## ThMg2 in Fd-3m
r²SCAN results
density of states within about 0.2 eV of the Fermi energy: 0.841 states/eV per atom
GH: 20.16 GPa
Young's modulus (Voigt–Reuss–Hill average): 53.51 GPa
stiffness matrix element C11: 86.34 GPa
stiffness matrix element C12: 34.09 GPa
stiffness matrix element C44: 16.94 GPa

## AuCu3-type YSn3 in Pm-3m, -3.6% uniaxial strain along [111]
PBE results
lowest zone-centre optic mode frequency (negative when imaginary): 71.99 cm-1

## MgBe₂N₂ in P3̄m1
PBEsol results
direction-averaged hole mass mh (harmonic mean): 0.743 m_e

## MoVS₄ in P6̄m2, -0.5% (0001) biaxial strain
r²SCAN results
density of states within about 0.2 eV of the Fermi energy: 0.127 states/eV per atom
spin polarization near the Fermi level: -51.91 %
largest atomic spin magnetic moment: 0.972 μB

## NbWSe₂Te₂ in P6̄m2
LDA results
remark: doubtful: it includes the strain energy of another functional's geometry
ΔHf: -0.50 eV per atom

## C1b MnPtSb
PBE results
ΔHf: -0.38 eV per atom

## TiPdSi₂ in Pmn2₁, -4.5% (001) biaxial strain
PET-OMat-S (machine-learned potential) results
V/N: 13.9 Å^3/atom

## YAlO₃ in R3̄
PBEsol results
remark: doubtful
electron band mass: 0.63 m_e

## InGaAlN₃ in Cm
PBE0@PBE results
computed lowest direct bandgap: 3.114 eV

## CuSbF₄ in Cmmm, 8 GPa
PBE results
V/N: 14.2 Å^3/atom

## zinc-blende InSb
PBE results
V/N: 36.1 Å^3/atom
experiment: volume = 33.85 Å³/atom (diffraction)

## MgCoTi₂O₆ in R3, +3.6% strain along the [11̄00] axis, no transverse cell relaxation
PBE results
average nearest-neighbor distance: 1.929 Å
shortest center-to-vertex distance in the O coordination polyhedron: 1.881 Å
longest O–X distance (X = first-shell neighbor): 2.255 Å

## CoPtNi2 in Cmmm
WC results
net spin moment: 0.85 Bohr magnetons per atom

## CsRbSiBrI₅ in Imm2, +0.8% (001) biaxial strain
r²SCAN results
a-axis lattice constant: 8.134 Å
length of lattice vector b: 8.185 Å
unit-cell parameter c: 11.18 Å
density: 4.287 g/cc
average nearest-neighbor distance: 2.923 Å
shortest center-to-vertex distance in the Rb coordination polyhedron: 4.008 Å

## RbBiO₂ in C2/c
PBE results
remark: without LO-TO splitting
maximum zone-center phonon frequency (no LO-TO splitting): 525 cm-1

## TiAlN₂ in R3m
PET-MAD-S 1.6 (machine-learned potential) results
lowest zone-centre optic mode frequency (negative when imaginary): 212.6 cm-1

## AuGaSSe in P-6m2, on the lattice of InGaSSe
HSE06 results
computed band gap Eg: 0.00 eV

## BaPbTi2O6 in Imm2, -1.5% biaxial strain in the (001) plane
PBE0 results
computed lowest direct bandgap: 4.817 eV

## chalcopyrite CuAlTe₂
HSE06 results
computed band gap Eg: 1.98 eV
experiment: band gap = 2.06 eV

## cubic LaAlO3 in Pm-3m, +1% biaxial strain in the (001) plane, other dimensions held
PBE+D3(BJ) results
electron band mass: 0.57 m_e

## ScInN₂ in R3̄m, +3% (112̄0) biaxial strain
PBE results
V/N: 12.8 Å^3/atom

## LuAlO₃ in R3c, -0.8% (0001) biaxial strain
PBEsol results
electron band mass: 0.39 m_e

## WRe3S4Te4 in P3m1
rVV10 results
density of states within about 0.4 eV of the Fermi energy: 0.586 states/eV per atom

## Hf₄Ni₇Ge₆ in Im3̄m
r²SCAN results
V/N: 14.2 Å^3/atom